{"compound": "MgSc2C2", "space_group": "P-3m1", "method": "DFT-r2SCAN", "cell volume per atom [A^3/atom]": 13}
{"compound": "V3Ta2NbC6", "space_group": "P4mm", "method": "r2SCAN+SOC", "DOS near E_F (about ±0.4 eV) [states/eV per atom]": 0.456}
{"compound": "Ca3Te2Se", "space_group": "Immm", "method": "DFT-r2SCAN", "min. optical phonon freq. at Γ (imag. as negative) [cm⁻¹]": 78.58}
{"compound": "GdLiO2", "space_group": "R-3m", "method": "DFT-PBEsol", "min. optical phonon freq. at Γ (imag. as negative) [cm⁻¹]": 113.4}
{"compound": "Ta3Ag", "space_group": "Cmmm", "method": "HSEsol", "DOS near E_F (about ±0.2 eV) [states/eV per atom]": 0.614, "⟨v_F⟩ [10⁵ m/s]": 4.734}
{"compound": "ScIrCu6", "space_group": "Fm-3m", "method": "DFT-r2SCAN", "cell volume per atom [A^3/atom]": 13}
{"compound": "AgHg2BSe4", "space_group": "Pmn21", "method": "DFT-r2SCAN", "directional harmonic mean hole mass ⟨1/m_h*⟩⁻¹ [m_0]": 0.186, "maximum zone-centre vibrational frequency of the computational cell [cm⁻¹]": 558.7}
{"compound": "TaMo3", "space_group": "P2/m", "method": "LDA (VWN)", "DOS near E_F (about ±0.2 eV) [states/eV per atom]": 0.464, "⟨v_F⟩ [10⁵ m/s]": 7.201}
{"compound": "Mg2Ru3In", "space_group": "Cmmm", "method": "WC", "cell volume per atom [A^3/atom]": 16}
{"compound": "PtSeO4", "space_group": "I-4", "method": "DFT-PBEsol", "min. optical phonon freq. at Γ (imag. as negative) [cm⁻¹]": 168.0}
{"compound": "RuAl5", "space_group": "P-62m", "method": "DFT-r2SCAN", "DOS near E_F (about ±0.2 eV) [states/eV per atom]": 0.398, "unscreened plasma energy averaged over polarisation directions [eV]": 4.194, "bare in-plane plasma frequency ω_p,ab [eV]": 4.017, "c-axis Drude plasma frequency [eV]": 4.527, "ρ_0λ averaged over transport directions [10⁻¹⁶ Ω m²]": 15.51, "in-plane ρλ product [10⁻¹⁶ Ω m²]": 17.88}
{"compound": "ZrNbRe2", "space_group": "P4/mmm", "system": "+3.38% shear strain between [100] and [001]", "method": "HSEsol", "DOS near E_F (about ±0.2 eV) [states/eV per atom]": 0.471, "⟨v_F⟩ [10⁵ m/s]": 6.297, "elastic strain energy [meV per atom]": 5.316, "τ [GPa]": 3.306}
{"compound": "TiCr5Se6", "space_group": "P-31m", "method": "DFT-HSE06", "remark": "doubtful", "calculated band-gap energy [eV]": 0.0}
{"compound": "Pb3Ge2Sn", "space_group": "P3m1", "method": "r2SCAN+SOC", "remark": "doubtful: it relaxed to a cell whose proportions differ from the given one's by over 8%", "DOS near E_F (about ±0.4 eV) [states/eV per atom]": 0.215}
{"compound": "CdSnZn2Te4", "space_group": "I-4", "method": "PET-OMat-S (machine-learned potential)", "cell volume per atom [A^3/atom]": 35}
{"compound": "CoAl4", "space_group": "I4/mmm", "method": "PET-OMAD-S (machine-learned potential)", "remark": "without LO-TO splitting", "highest optical phonon frequency at Γ [cm⁻¹]": 324}
{"compound": "HfPt2Se5Te", "space_group": "P3m1", "system": "ε_biax = -0.8% in the (0001) plane", "method": "r2SCAN+D3(BJ)", "elastic strain energy [meV per atom]": 1.353, "average in-plane normal stress (+ tensile, − compressive) [GPa]": -1.202}
{"compound": "Ta2Ti2CN3", "space_group": "P3m1", "method": "DFT-PBEsol", "incompressibility [GPa]": 296}
{"compound": "wurtzite cadmium selenide", "space_group": "P63mc", "method": "PET-MAD-S 1.6+D3(BJ) (machine-learned potential)", "Tr(κ_L)/3 at 300 K [W/m-K]": 6.812, "phonon thermal conductivity perpendicular to the c-axis at 300 K [W/m-K]": 6.573, "κ_L along the c axis at 300 K [W/m-K]": 7.290, "directionally averaged lattice thermal conductivity at 300 K without isotope scattering [W/m-K]": 6.986, "lab value": "thermal conductivity = 9 W/(m K) (295 K), thermal conductivity = 6.2 W/(m K) (hexagonal, point group 6mm, single crystal, in the basal plane, 293 K), thermal conductivity = 6.9 W/(m K) (hexagonal, single crystal, along c)"}
{"compound": "Nb3VO10", "space_group": "P1", "method": "DFT-r2SCAN", "enthalpy of formation [eV per atom]": -2.7}
{"compound": "La4Pt2Cu3Ag3", "space_group": "Fmm2", "method": "DFT-r2SCAN", "enthalpy of formation [eV per atom]": -0.5}
{"compound": "InCdSb", "space_group": "P63mc", "method": "DFT-r2SCAN", "min. optical phonon freq. at Γ (imag. as negative) [cm⁻¹]": 32.95}
{"compound": "ScAlWO6", "space_group": "P312", "method": "DFT-r2SCAN", "directional harmonic mean hole mass ⟨1/m_h*⟩⁻¹ [m_0]": 1.796}
{"compound": "Co4Nb3V", "space_group": "I4/mmm", "method": "DFT-PBEsol", "polycrystalline longitudinal sound velocity [km/s]": 5.904, "transverse elastic wave velocity in the polycrystal [km/s]": 2.664, "θ_D from the mean sound velocity [K]": 380.0}